Computed values

DD-r²SCANH run on C3H3BrO2 (Cmc2_1, No. 36), under 4 GPa pressure finished: onset of strong absorption (10 per μm) = 5.153 eV, reflectance at 589 nm = 9.250 %, refractive index at 589 nm = 1.874, extinction coefficient at 589 nm = 0.000, refractive index at 193 nm = 1.394, extinction coefficient at 193 nm = 0.525
DFT-LDA run on Ni3AgIn5 (I-4m2, No. 119) finished: formation energy = 0.0 eV per atom
HSE run on Pu2SOCl2 (P-4m2, No. 115) (remark: doubtful) finished: theoretical band gap = 2.3 eV
r²SCAN run on ReSSe (Pm, No. 6), same cell size and shape as WSSe finished: density of states within about 0.4 eV of the Fermi level = 0.412 states/eV per atom
DFT-LDA run on UCo2Ge2 (I4/mmm, No. 139), ε_biax = +2.4% in the (001) plane, all other strains zero (remark: doubtful: the run may have ended in a false, metastable or unconverged electronic or spin state) finished: density of states within about 0.2 eV of the Fermi level = 2.127 states/eV per atom, spin polarisation near the Fermi level = -14.84 %, largest spin moment on one atom = 0.729 μB, energy relative to the unstrained cell = 24.79 meV/atom, mean in-plane stress, positive in tension = 8.148 GPa
GGA-PBEsol run on Nb2AlN (P63/mmc), +2.4% biaxial strain in the (10-10) plane finished: density of states within about 0.2 eV of the Fermi level = 0.310 states/eV per atom, energy relative to the unstrained cell = 17.20 meV/atom, mean in-plane stress, positive in tension = 8.162 GPa
GGA-PBEsol run on ZrVPd2Si4 (Pmmm, No. 47) finished: volume = 14 Å³ per atom
PET-MAD-S 1.6 (machine-learned potential) run on kesterite-type Cu2ZnSiS4, same cell size and shape as Cu2ZnGeS4 finished: shear modulus (Hill average) = 33.50 GPa, Young's modulus (Hill average) = 86.34 GPa, elastic constant C11 = 94.77 GPa, elastic constant C12 = 53.23 GPa, elastic constant C13 = 54.93 GPa, elastic constant C33 = 97.49 GPa
HSE run on SnPSe2 (P2_1/m, No. 11) (remark: doubtful: it includes the strain energy of another functional's geometry) finished: formation energy = -0.1 eV per atom
MN15-L run on CF4 phase II finished: theoretical band gap = 8.9 eV
r²SCAN run on MoCo3 (I4/mmm, No. 139) finished: volume = 11 Å³ per atom; vs experimental value: MoCo3 (P63/mmc): volume 11.69 Å³/atom (diffraction)
rev-vdW-DF2 run on alpha-CO, under 1 GPa pressure finished: volume = 18 Å³ per atom
revTPSS run on In2Al2NAs3 (Pmm2) finished: density of states within about 0.2 eV of the Fermi level = 0.028 states/eV per atom
GGA-PBEsol run on alpha-Na2UO4, sheared by +3% between the [100] and [010] axes (remark: without LO-TO splitting) finished: highest zone-center phonon = 748 cm⁻¹
GGA-PBEsol run on Cr3Fe7Ni2Pd2 (P4mm) (remark: doubtful) finished: density of states within about 0.4 eV of the Fermi level = 1.167 states/eV per atom, spin polarisation near the Fermi level = -14.47 %, largest spin moment on one atom = 2.728 μB
r²SCAN run on Ba3CaIr2O8 (P-3m1, No. 164) finished: magnetic moment = 0.1 μB per atom
HSE run on MgGeO3 (R3), R3 order with 62% unlike pairs finished: theoretical band gap = 3.4 eV; vs experimental value: MgGeO3 (Pbca): optical gap 5.68 eV (polycrystal, 295 K, diffuse reflectance)
GW (G₀W₀@r²SCAN) run on K4CdCl6 (R-3c, No. 167), -1.5% equibiaxial strain in (0001) finished: theoretical smallest direct gap = 6.962 eV
Stillinger-Weber (force field) run on Hg2Zn2SSe3 (R3m, No. 160) finished: shear modulus (Hill average) = 24.18 GPa, Young's modulus (Hill average) = 64.41 GPa, elastic constant C11 = 101.1 GPa, elastic constant C12 = 49.21 GPa, elastic constant C13 = 43.36 GPa, elastic constant C33 = 100.7 GPa
HSE run on LiScRhSb (F-43m) finished: theoretical smallest direct gap = 1.521 eV, hole mass (harmonic mean over directions) = 0.293 m_e
HSE run on CsNaMgPb (Ama2) (remark: doubtful: the average over energy may be far from the value at the Fermi level itself, and can even change the other way) finished: density of states within about 0.2 eV of the Fermi level = 0.202 states/eV per atom
GGA-PBEsol run on FrK2AgAu2Sb2 (C2/m) (remark: without LO-TO splitting) finished: highest zone-center phonon = 197 cm⁻¹
r²SCAN run on mixed-valence perovskite CsAuBr3 finished: hole mass (harmonic mean over directions) = 0.193 m_e
r²SCAN run on VNiAs (Pnma, No. 62), ε_[100] = +2%, uniaxial finished: volume = 13 Å³ per atom
SCAN+rVV10 run on K5AuO2Se (P4/mmm) finished: volume = 28 Å³ per atom
GGA-PBEsol run on TaNb10 (C2/m, No. 12), +0.5% equibiaxial strain in (001) finished: volume = 18 Å³ per atom
DFT-LDA run on Ti2Cu7 (C2/m, No. 12) finished: density of states within about 0.2 eV of the Fermi level = 0.750 states/eV per atom
optB88-vdW run on Sr4Al5La (P4/mmm, No. 123), same cell size and shape as Sr4Mg5La (remark: doubtful) finished: density of states within about 0.2 eV of the Fermi level = 0.722 states/eV per atom
GGA-PBEsol run on Ag2HgSnS3Se (Cm) finished: lattice constant a = 8.256 Å, lattice constant b = 8.133 Å, lattice constant c = 7.177 Å, density = 5.961 g/cm³, mean distance to the nearest neighbour = 2.482 Å
r²SCAN run on CaCd2SSe2 (Imm2) finished: electron effective mass = 0.19 electron masses
TPSSh run on CdZn2SeTe2 (P3m1, No. 156) finished: theoretical smallest direct gap = 0.906 eV
GGA-PBEsol run on MgAgHg2Te4 (Ama2, No. 40) finished: lowest optical phonon at the zone centre (negative if imaginary) = 20.64 cm⁻¹